Simulation summary

r2SCAN+rVV10 predicts that B1 F2 H2 K1 O2 (P2$_{1}$2$_{1}$2$_{1}$) has a net magnetic moment μ of 0.0 μ_B/atom.
DFT-PBE gives Si1 Ta2 (I4/mcm) an average volume per atom of 16 Å3/atom.
DFT-r2SCAN gives Eu1 Ge1 N1 (P4/nmm) an average volume per atom of 17 Å3/atom.
DFT-r2SCAN gives BaMg2Cu2Sn2 (R-3m) a formation energy from the elements of -0.3 eV per atom.
r2SCAN+rVV10 predicts that Ag1 Se4 Sn2 Y1 (Cmmm) has an energy relative to competing phases of 48 meV per atom and a density of states at the Fermi level of 0.00 per eV per atom.
DFT-PBE predicts that Ga2 Yb1 (P6$_{3}$/mmc) has a formation energy from the elements of -0.6 eV per atom.
DFT-PBEsol predicts that As3 Cu6 K1 (Cm) has a ρ$_{calc}$ of 5.81 g/cm^3 and a density of states at the Fermi level of 0.29 per eV per atom.
r2SCAN+U predicts that Ag7 Cl11 Ni2 (C2/m) (remark: the magnetic order is undecided) has a net magnetic moment μ of 0.2 μ_B/atom.
DFT-r2SCAN gives La1 Li1 (Pm$\bar{3}$m) a formation energy from the elements of 0.1 eV per atom.
DFT-r2SCAN gives Fe1 Mn1 O4 V1 (Imma) an average volume per atom of 11 Å3/atom.
DFT-r2SCAN gives Be2 Pt1 (Pnma) a net magnetic moment μ of 0.0 μ_B/atom.
DFT-r2SCAN predicts that NaSbF6 (Fm-3m) has an average volume per atom of 18 Å3/atom. In the lab, it shows a volume of 17.13 Å³/atom (diffraction).
r2SCAN+U gives B1 Br1 Ni2 O6 (R3) a net magnetic moment μ of 0.0 μ_B/atom.
DFT-r2SCAN predicts that Ag1 Li1 Mn1 Te2 (Fdd2) has a maximum altermagnetic spin splitting of 0.28 eV, a mean altermagnetic band splitting of 0.049 eV and an energy of the lowest non-altermagnetic order relative to the lowest altermagnetic order of 15.9 meV per magnetic atom.
r2SCAN+rVV10 predicts that vacancy-ordered double perovskite Cs$_{2}$PdBr$_{6}$ has an average volume per atom of 33 Å3/atom.
DFT-r2SCAN predicts that Cl2 F3 Li5 (P4/nmm) has a computed VBM–CBM gap of 6.9 eV.
DFT-r2SCAN predicts that Cs1 F6 K1 Zr1 (P3m1) has a net magnetic moment μ of 0.0 μ_B/atom.
DFT-PBE predicts that Cr2 Mo3 Sn1 V4 (Cm) has a net magnetic moment μ of 0.0 μ_B/atom.
DFT-PBE predicts that Cr1 K2 Mn1 Se4 (I$\bar{4}$) has a net magnetic moment μ of 0.9 μ_B/atom.
DFT-PBE predicts that Rh2CoSn (I4/mmm) has a formation energy from the elements of -0.2 eV per atom.
PBE force theorem, mean field gives Cl5 Cs3 Ni1 (C2/m) (transition: Néel) a Néel temperature in the mean-field approximation (force theorem) of 88 K.
DFT-HSE06 predicts that Cu2B2S3 (C2/m) has a computed minimum direct energy gap of 3.27 eV.
r2SCAN+rVV10 predicts that Ba5In4Te4S7 (Imm2) has a net magnetic moment μ of 0.0 μ_B/atom.
DFT-r2SCAN predicts that CeV2O7 (Cmc21) has an average volume per atom of 12 Å3/atom.